{"compound": "Ag2Sn2Te3", "space_group": "P21/c, no. 14", "method": "r²SCAN+rVV10", "magnetic moment [μB/atom]": 0.00}
{"compound": "La2Bi3Te", "space_group": "P4mm", "method": "r²SCAN+rVV10", "density [g/cm3]": 8.73, "formation energy ΔE_cp relative to the most competing phases [meV per atom]": 83, "cohesive energy E_c [eV/atom]": 4.15, "total density of states (TDOS) at E_F [per eV per atom]": 0.60}
{"compound": "Rb7Hf2Re3O12(BO3)4", "space_group": "P3, no. 143", "method": "DFT (r2SCAN)", "atomic volume [Å3/atom]": 17.0}
{"compound": "CoBO3", "space_group": "R-3c", "method": "DFT (r2SCAN)", "ε_elec from r2SCAN": 6.85}
{"compound": "SrTeO3", "space_group": "Pbca", "method": "DFT (r2SCAN)", "atomic volume [Å3/atom]": 18.1, "experimental value": "SrTeO3 (C2): volume = 17.89 Å³/atom (295 K, diffraction)"}
{"compound": "Sc3Bi2Se", "space_group": "Fddd, no. 70", "method": "anisotropic Eliashberg theory in r²SCAN", "anisotropic Eliashberg T_c (r2SCAN) [K]": 0.0}
{"compound": "Cu4MgNb2Te8", "space_group": "I-4m2, no. 119", "system": "temperature: 600, carriers: holes, doping: 19", "method": "AMSET, without screening, in r²SCAN with spin-orbit coupling", "AMSET hole drift mobility at T = 600 K [cm²/Vs]": 29, "thermoelectric power from AMSET for 10¹⁹ holes/cm³ at 600 K [uV/K]": 453, "peak thermoelectric power factor (PF) for holes calculated with AMSET at 600 K [μW/(cm K²)]": 17.9}
{"compound": "ScZrTe3", "space_group": "R3m", "method": "DFT (r2SCAN)", "majority-minus-minority spin polarisation of the current [%]": 0.00, "lowest Drude plasma frequency in any crystal direction [eV]": 0.67, "plasma frequency maximized over polarization directions [eV]": 3.10, "bulk resistivity times mean free path, ρ_0λ [10⁻¹⁶ Ω m²]": 29.9, "(ρλ)_min (best transport axis) [10⁻¹⁶ Ω m²]": 20.7, "resistivity times electron mean free path along the axis where the product is largest [10⁻¹⁶ Ω m²]": 284.8}
{"compound": "CdSb-type ZnAs", "system": "wavelength: 850, thickness: 600, diameter: 5, bias: 1.2, gap: HSE06, bands: hse06", "method": "a photodiode's simulation (drift-diffusion, with HSE06's gap and carriers and r²SCAN's spectrum)", "photodetector bandwidth [GHz]": 46.93, "photodiode quantum efficiency (QE) at 850 nm [%]": 85, "bandwidth-efficiency product (BEP) [GHz]": 40.05, "saturation photocurrent density [A/cm²]": 23465.4}
{"compound": "CuPtF6", "space_group": "P-1, no. 2", "system": "temperature: 300", "method": "Boltzmann equation in the hybrid HSE06", "remark": "without scattering by spins", "directionally averaged HSE06 κ_L at 300 K [W/(m K)]": 2.6, "lowest principal lattice thermal conductivity (LTC) at 300 K from an HSE06 phonon BTE calculation [W/(m K)]": 1.71, "ratio of maximum to minimum directional lattice thermal conductivity at 300 K from the Boltzmann transport equation with HSE06": 1.99}
{"compound": "NaMnSe2", "space_group": "R-3m", "method": "DFT (r2SCAN)", "magnetic moment [μB/atom]": 1.00}
{"compound": "YSbO4", "space_group": "P2/c", "method": "DFT (r2SCAN)", "formation energy [eV/atom]": -2.60}
{"compound": "TaBO4", "space_group": "I41/amd, no. 141", "system": "temperature: 300", "method": "Boltzmann equation in r²SCAN", "r2SCAN BTE lattice thermal conductivity at 300 K, averaged over x, y and z [W/(m K)]": 46.09, "300 K lattice thermal conductivity (LTC) in the lowest-κ direction from r2SCAN Boltzmann transport calculations [W/(m K)]": 43.14, "κ_L anisotropy (max/min) at 300 K from the r²SCAN phonon BTE": 1.21, "average phonon linewidth-to-frequency ratio at 300 K from the Boltzmann transport equation with r2SCAN [%]": 0.65, "proportion of κ_L due to wave-like phonon tunnelling at 300 K (Boltzmann equation, r2SCAN) [%]": 1.00}
{"compound": "LiInSi2N4", "space_group": "I-4, no. 82", "system": "temperature: 300", "method": "hybrid DFT (HSE06)", "lattice contribution to the thermal conductivity at 300 K, maximum over all directions (Boltzmann transport, HSE06) [W/(m K)]": 32.97, "direction-averaged LTC in the isotopically pure limit at 300 K (phonon BTE at the HSE06 level) [W/(m K)]": 33.44, "τ_4ph⁻¹/τ_tot⁻¹ for heat-carrying phonons at T = 300 K (HSE06, Boltzmann equation) [%]": 2.0, "phonon MFP at 50% of cumulative κ_L at 300 K from the HSE06 Boltzmann transport equation [nm]": 210.7, "BTE-calculated a-axis lattice thermal conductivity κ_L at T = 300 K at the HSE06 level [W/(m K)]": 32.97, "κ_L along b at 300 K (BTE, HSE06) [W/(m K)]": 32.97}
{"compound": "HfTaN2", "space_group": "P4/mmm, no. 123", "method": "DFT (r2SCAN)", "r.m.s. velocity on the Fermi surface [10⁵ m/s]": 10.32, "unscreened plasma frequency along a [eV]": 9.90, "plasma frequency ω_p along b [eV]": 9.90, "unscreened plasma frequency along c [eV]": 9.50}
{"compound": "MnPt5", "space_group": "Cmmm, no. 65", "method": "DFT (r2SCAN)", "density [g/cm3]": 18.76, "formation energy ΔE_cp relative to the most competing phases [meV per atom]": -4, "total density of states (TDOS) at E_F [per eV per atom]": 0.79}
{"compound": "V3Mo3C5", "space_group": "Cm", "method": "DFT (r2SCAN)", "density [g/cm3]": 7.21, "formation energy ΔE_cp relative to the most competing phases [meV per atom]": 73, "cohesive energy E_c [eV/atom]": 6.60, "total density of states (TDOS) at E_F [per eV per atom]": 0.46}
{"compound": "Li3Zn2Sn4", "space_group": "P63/mmc", "system": "(10-11) surface", "method": "DFT (r2SCAN)", "remark": "perhaps lowered by a distortion", "γ_surf [J/m²]": 0.42}
{"compound": "Gd2ZrO5", "space_group": "Cmcm, no. 63", "method": "HSE06, on the structure from r²SCAN, of the electrons alone, at long wavelengths", "optical birefringence from the HSE06 hybrid functional": 0.046, "HSE06 refractive index": 1.882}
{"compound": "HfTaCAs", "space_group": "P-6m2, no. 187", "method": "DFT-PBEsol", "magnetic moment [μB/atom]": 0.00}
{"compound": "ZnBe3O4", "space_group": "I-42m", "method": "DFT (r2SCAN)", "incompressibility [GPa]": 202}
{"compound": "Gd3Si3B", "space_group": "Imm2, no. 44", "method": "DFT (r2SCAN)", "magnetic moment [μB/atom]": 0.00}
{"compound": "PdPt4S5", "space_group": "Cccm, no. 66", "method": "DFT (r2SCAN)", "atomic volume [Å3/atom]": 18.7}
{"compound": "HfO2", "space_group": "Pbcn, no. 60", "system": "(120) face", "method": "DFT (r2SCAN)", "γ_surf [J/m²]": 1.57}